Crystal; Symmetry; System; lab value; Theory; Remark; Result
YGa₂; P6/mmm, #191; -1.5% biaxial strain in the (11-20) plane; -; optB86b-vdW; doubtful: the average over energy may be far from the value at the Fermi level itself, and can even change the other way; density of states within about 0.2 eV of the Fermi level 0.420 states/eV per atom
cubic Laves phase HfW₂; -; -; -; DFT-PBEsol; -; "density of states within about 0.2 eV of the Fermi level 0.415 states/eV per atom; Drude plasma energy (mean over directions) 4.738 eV; resistivity times mean free path, ρλ (mean over directions) 14.58 10⁻¹⁶ Ω m²"
LuNi2Si2; I4/mmm; -; -; DFT (LDA); -; density of states within about 0.2 eV of the Fermi level 0.605 states/eV per atom
Ni3Sn; P63/mmc; -; -; DFT-PBE; doubtful; density of states within about 0.2 eV of the Fermi level 0.584 states/eV per atom
CuAl₃; Pm-3m, #221; -; -; rev-vdW-DF2; -; "density of states within about 0.2 eV of the Fermi level 0.344 states/eV per atom; mean Fermi velocity 12.94 10⁵ m/s"
OsO₂ (osmium dioxide); P4₂/mnm, #136; -1.5% biaxial strain in the (110) plane; -; DFT-PBE; -; "density of states within about 0.2 eV of the Fermi level 0.520 states/eV per atom; energy relative to the unstrained cell 12.21 meV/atom; mean in-plane stress, positive in tension -11.75 GPa"
L12 ScAl3; Pm-3m; at 20 GPa; -; DFT-PBE; -; "density of states within about 0.2 eV of the Fermi level 0.264 states/eV per atom; mean Fermi velocity 8.538 10⁵ m/s"
delta-WN; P-6m2; -; -; DFT-PBE; -; "density of states within about 0.2 eV of the Fermi level 0.496 states/eV per atom; mean Fermi velocity 7.272 10⁵ m/s"
Hf₂Au; I4/mmm, #139; +2.4% biaxial strain in the (001) plane; -; DFT-PBEsol; -; "density of states within about 0.2 eV of the Fermi level 0.431 states/eV per atom; mean Fermi velocity 4.173 10⁵ m/s; Drude plasma energy (mean over directions) 3.527 eV; Drude plasma energy (in the basal plane) 3.677 eV; Drude plasma energy (along c) 3.207 eV; resistivity times mean free path, ρλ (mean over directions) 20.37 10⁻¹⁶ Ω m²"
bcc tin; Im-3m, #229; -; -; DFT-PBEsol; -; "density of states within about 0.2 eV of the Fermi level 0.572 states/eV per atom; mean Fermi velocity 14.94 10⁵ m/s; Drude plasma energy (mean over directions) 11.64 eV; resistivity times mean free path, ρλ (mean over directions) 5.677 10⁻¹⁶ Ω m²; energy relative to the β-tin structure 33.89 meV/atom"
ZnIn2; Fm-3m; -; -; WC; -; "density of states within about 0.2 eV of the Fermi level 0.361 states/eV per atom; mean Fermi velocity 13.40 10⁵ m/s; shear modulus (Hill average) 13.37 GPa; Young's modulus (Hill average) 36.83 GPa; elastic constant C11 71.09 GPa; elastic constant C12 39.59 GPa"
YAgSb₂; P4/nmm, #129; -; -; DFT-PBEsol; -; "density of states within about 0.2 eV of the Fermi level 0.280 states/eV per atom; shear modulus (Hill average) 38.16 GPa; Young's modulus (Hill average) 97.99 GPa; elastic constant C11 129.5 GPa; elastic constant C12 65.07 GPa; elastic constant C13 55.02 GPa"
low-temperature LaIr₂Si₂; -; -; -; revPBE; -; density of states within about 0.2 eV of the Fermi level 0.389 states/eV per atom
ordered Zr₀.₂₅Ti₀.₇₅N; Pm-3m, #221; -; -; DFT-PBEsol; -; density of states within about 0.2 eV of the Fermi level 0.412 states/eV per atom
CuAl₂ (copper dialuminide); Cmcm, #63; -; -; PW91; -; density of states within about 0.2 eV of the Fermi level 0.340 states/eV per atom
LuHg; Pm-3m, #221; on the lattice of LuAu; -; r2SCAN+SOC; -; "density of states within about 0.2 eV of the Fermi level 0.540 states/eV per atom; mean Fermi velocity 6.008 10⁵ m/s"
Be (beryllium); P6₃/mmc, #194; -0.75% biaxial strain in the (10-10) plane; -; DFT-PBEsol; -; "density of states within about 0.2 eV of the Fermi level 0.060 states/eV per atom; Drude plasma energy (mean over directions) 5.751 eV; resistivity times mean free path, ρλ (mean over directions) 18.89 10⁻¹⁶ Ω m²; energy relative to the unstrained cell 0.978 meV/atom; mean in-plane stress, positive in tension -2.677 GPa"
LuRh₂; Fd-3m, #227; on the lattice of LuNi2; -; DFT (LDA); -; density of states within about 0.2 eV of the Fermi level 0.420 states/eV per atom
InBP₂; R-3m, #166; -; -; DFT-PBE; -; "density of states within about 0.2 eV of the Fermi level 0.370 states/eV per atom; mean Fermi velocity 9.203 10⁵ m/s"
TiNi₂Ga; Fm-3m, #225; on the lattice of TiNi2Sn; -; DFT (LDA); -; "density of states within about 0.2 eV of the Fermi level 0.886 states/eV per atom; mean Fermi velocity 2.739 10⁵ m/s; shear modulus (Hill average) 28.82 GPa; Young's modulus (Hill average) 80.00 GPa; elastic constant C11 143.2 GPa; elastic constant C12 107.0 GPa"
ordered W₀.₅Mo₀.₅; P4/nmm, #129; -; -; AM05; -; "density of states within about 0.2 eV of the Fermi level 0.511 states/eV per atom; mean Fermi velocity 5.341 10⁵ m/s"
ordered Hf₀.₅Zr₀.₂₅Ti₀.₂₅N; P4mm, #99; -; -; DFT-r2SCAN; -; density of states within about 0.2 eV of the Fermi level 0.355 states/eV per atom
CsHgBr₃; Pm-3m, #221; on the lattice of CsCdBr3; -; PBE+D3(BJ); doubtful; density of states within about 0.2 eV of the Fermi level 0.142 states/eV per atom
Ni₃CuIn₂; P-6m2, #187; on the lattice of Ni3AgIn2; -; DFT-PBEsol; -; "density of states within about 0.2 eV of the Fermi level 0.594 states/eV per atom; Drude plasma energy (mean over directions) 4.054 eV; Drude plasma energy (in the basal plane) 3.664 eV; Drude plasma energy (along c) 4.740 eV; resistivity times mean free path, ρλ (mean over directions) 13.46 10⁻¹⁶ Ω m²; resistivity times mean free path, ρλ (in the basal plane) 15.42 10⁻¹⁶ Ω m²"
epsilon-dititanium nitride; -; -; -; DFT-PBEsol; -; "density of states within about 0.2 eV of the Fermi level 0.475 states/eV per atom; Drude plasma energy (mean over directions) 3.908 eV; Drude plasma energy (in the basal plane) 3.174 eV; Drude plasma energy (along c) 5.066 eV; resistivity times mean free path, ρλ (mean over directions) 12.63 10⁻¹⁶ Ω m²; resistivity times mean free path, ρλ (in the basal plane) 19.47 10⁻¹⁶ Ω m²"
ordered Ga₀.₅Al₀.₅As; R-3m, #166; -; -; revPBE; -; "density of states within about 0.2 eV of the Fermi level 0.509 states/eV per atom; mean Fermi velocity 7.259 10⁵ m/s"
Al (aluminum); -; -; plasma energy 15 eV, product of resistivity and mean free path 7.6 10⁻¹⁶ Ω m² (single crystal, by Fuchs' model, residual resistivity against thickness); DFT-PBEsol; -; "density of states within about 0.2 eV of the Fermi level 0.384 states/eV per atom; mean Fermi velocity 14.90 10⁵ m/s; Drude plasma energy (mean over directions) 12.44 eV; resistivity times mean free path, ρλ (mean over directions) 5.007 10⁻¹⁶ Ω m²"
bct indium; -; +1% biaxial strain in the (110) plane; unstrained In (I4/mmm): plasma energy 10.9 eV (unrestricted Drude plus two-Lorentz fit); DFT-r2SCAN; -; "density of states within about 0.2 eV of the Fermi level 0.405 states/eV per atom; mean Fermi velocity 16.18 10⁵ m/s; Drude plasma energy (mean over directions) 10.73 eV; resistivity times mean free path, ρλ (mean over directions) 7.281 10⁻¹⁶ Ω m²; mean in-plane stress, positive in tension -0.289 GPa"
SrB₂ (strontium diboride); P6/mmm, #191; -; -; RPBE; -; "density of states within about 0.2 eV of the Fermi level 0.487 states/eV per atom; mean Fermi velocity 3.920 10⁵ m/s"
Ge₂SiC; P-4m2, #115; -; -; GFN1-xTB (tight binding); -; density of states within about 0.2 eV of the Fermi level 0.092 states/eV per atom
Heusler HfPd₂Al; -; at 16 GPa; -; DFT-PBEsol; -; "density of states within about 0.2 eV of the Fermi level 0.561 states/eV per atom; mean Fermi velocity 4.648 10⁵ m/s"
HfC₂; P6/mmm, #191; -; -; DFT (LDA); -; "density of states within about 0.2 eV of the Fermi level 0.280 states/eV per atom; mean Fermi velocity 8.766 10⁵ m/s"